| Crystal | Symmetry | System | lab value | Theory | Remark | Result |
|---|---|---|---|---|---|---|
| CsKAsH | P3m1 | on the lattice of CsKPH | - | DFT-LDA | doubtful: it relaxed to a cell whose proportions differ from the given one's by over 8% | minimum optical phonon frequency ω_min at the Γ point (imaginary modes negative) 67.42 1/cm |
| Al2InSc3N6 | P3m1, no. 156 | - | - | r2SCAN meta-GGA | - | V/N 10.6 Å3/atom |
| B2 RuTi | - | - | - | SevenNet-0 (machine-learned potential) | without LO-TO splitting | highest-frequency Γ mode without LO–TO splitting 148 1/cm |
| Ti3NiRh2 | P4/mmm | - | - | DFT (PBEsol) | without LO-TO splitting | highest-frequency Γ mode without LO–TO splitting 265 1/cm |
| 8H-SiC | P63mc | -3% uniaxial strain along [1-100] | unstrained SiC (moissanite): refractive index 2.65 (single crystal, synthetic gemstone) | HSE06+BSE | - | index of refraction at 589 nm (excitons included) 2.715 |
| TiSi5C6 | P3m1, no. 156 | - | - | MS-B86bl | - | average electron effective mass 1.32 m_0 |
| silicon dioxide | P6322, no. 182 | +1.6% uniaxial strain along [0001] | unstrained SiO2 (P3221): volume 12.55 Å³/atom (diffraction) | r2SCAN meta-GGA | - | V/N 15.7 Å3/atom |
| Sr4Br3ClI4 | P1, no. 1 | - | - | DFT-LDA | - | hole conductivity effective mass (directional harmonic mean) 0.900 m_0 |
| HfZr2SSe5 | P3m1 | - | - | r2SCAN meta-GGA | - | computed band gap 0.63 eV |
| Rb2CdHgSb2 | P-6m2 | - | - | DFT (PBEsol) | - | elastic stiffness coefficient c44 9.76 GPa; νH 0.245; longitudinal sound velocity vl (polycrystalline) 2.770 km s⁻¹; S-wave velocity of the polycrystalline material 1.611 km s⁻¹; Debye temperature ΘD from the average sound velocity 160.6 K |
| Zn4Ag3Co | P4/mmm, no. 123 | - | - | SevenNet-l3i5 (machine-learned potential) | - | bulk modulus K 103 GPa |
| ScCaTeSe | R3m, no. 160 | - | - | PET-OMat-S (machine-learned potential) | - | isotropic shear modulus μ (Hill approximation) 31.78 GPa; Young's modulus (Voigt–Reuss–Hill average) 79.56 GPa; elastic stiffness coefficient c11 92.32 GPa; elastic stiffness coefficient c12 26.85 GPa; elastic stiffness coefficient c13 39.34 GPa; elastic stiffness coefficient c33 85.39 GPa |
| InSc2Y2N5 | Immm, no. 71 | - | - | DFT (PBEsol) | without LO-TO splitting | highest-frequency Γ mode without LO–TO splitting 602 1/cm |
| Zr2ZnN | R3m, no. 160 | on the lattice of MgZr2N | - | DFT (PBEsol) | - | density of electronic states g(E) within roughly 0.2 eV on either side of the Fermi level 0.718 states/eV per atom; average electron speed at the Fermi level 3.141 10⁵ m/s; orientationally averaged unscreened plasma frequency 3.845 eV; basal-plane Drude plasma energy ħω_p 4.027 eV; intraband plasma energy for polarisation parallel to the c axis 3.451 eV; (ρλ)_avg over directions 13.22 10⁻¹⁶ Ω m² |
| NbTiGe2As2 | P4mm, no. 99 | - | - | HSE06 hybrid DFT | - | bulk modulus K 143 GPa |
| Zn2HfSi | P4/mmm, no. 123 | - | - | DFT (PBEsol) | - | V/N 15.2 Å3/atom |
| Sn2SSe3 | C2, no. 5 | - | - | DFT (PBEsol) | - | minimum optical phonon frequency ω_min at the Γ point (imaginary modes negative) 29.61 1/cm |
| Sr4La2AlInO2 | I4/mmm | - | - | DFT (PBEsol) | - | enthalpy of formation -1.30 eV/atom |
| Ga2PtBa | R-3m, no. 166 | - | - | DFT (PBEsol) | - | bulk modulus K 67 GPa |
| Ga3P2Bi | P3m1, no. 156 | - | - | MVS | - | density of electronic states g(E) within roughly 0.2 eV on either side of the Fermi level 0.035 states/eV per atom |
| In2Ga2AlAs5 | I-4m2 | - | - | r2SCAN+D4 | - | computed lowest direct bandgap 0.742 eV |
| Be2Zn3Se4Te | Imm2 | - | - | DFT (PBEsol) | doubtful | hole conductivity effective mass (directional harmonic mean) 0.310 m_0 |
| half-Heusler PtMgSb | - | +1% biaxial strain in the (110) plane | - | HSE06 hybrid DFT | - | density of electronic states g(E) within roughly 0.2 eV on either side of the Fermi level 0.349 states/eV per atom; average electron speed at the Fermi level 9.405 10⁵ m/s; strain energy 1.806 meV atom⁻¹; average in-plane stress (tensile positive) 1.548 GPa |
| Ga2InZr6N3 | C2/m, no. 12 | on the lattice of Zr6AlGa2N3 | - | MACE-MPA-0 (machine-learned potential) | - | minimum optical phonon frequency ω_min at the Γ point (imaginary modes negative) 75.64 1/cm |